r2SCAN predicts that Zn7Ga3 (space group P-1) has an atomic volume of 15.8 Å^3/atom.
r2SCAN gives Rh2SnBi (space group P21/c) an atomic volume of 19.6 Å^3/atom.
r2SCAN gives SrRu4As12 (space group Im-3) an atomic volume of 18.4 Å^3/atom.
r2SCAN gives Cu5In (space group P-62m) an atomic volume of 13.0 Å^3/atom.
r2SCAN+rVV10 predicts that Tl2ZnBr8 (space group C2/m) has an atomic volume of 32.1 Å^3/atom.
r2SCAN predicts that CaPtSn (space group P-62m) has an atomic volume of 22.1 Å^3/atom.
r2SCAN gives CuNbO3 (space group R-3) an atomic volume of 11.4 Å^3/atom. When CuNbO3 (C2/m) is measured, the volume is 13.54 Å³/atom (diffraction).
r2SCAN gives SrB5O7F3 (space group Cmc21) an atomic volume of 11.0 Å^3/atom.
r2SCAN+rVV10 predicts that SrPuI4 (space group C2/m) has an atomic volume of 43.9 Å^3/atom.
r2SCAN+rVV10 predicts that C12H12BrNO5 (space group P21) has an atomic volume of 10.0 Å^3/atom.
r2SCAN+rVV10 predicts that RbGaPaCl6 (space group P-31c) has an atomic volume of 32.5 Å^3/atom.
r2SCAN predicts that Pd8SnBi2 (space group C2/m) has an atomic volume of 17.4 Å^3/atom.